| Compound | Space group | Case | Theory | Calculated band gap Eg [eV] | measured |
|---|---|---|---|---|---|
| BaGa4Se7 | Pc | - | HSEsol | 2.57 | band gap 2.91 eV (80 K) |
| SrAl2O4 | P21 | on the r2SCAN structure | r2SCAN0 | 7.04 | optical gap 6.5 eV (onset of fundamental absorption in VUV spectra) |
| LBO (LiB3O5) | Pna2_1 | geometry optimized with r2SCAN | HSE06 with spin-orbit coupling | 8.35 | band gap 7.78 eV (298 K, direct) |
| LiSrAl3N4 | P-1 | geometry optimized with r2SCAN | G0W0@PBE | 4.53 | band gap 4.7 eV |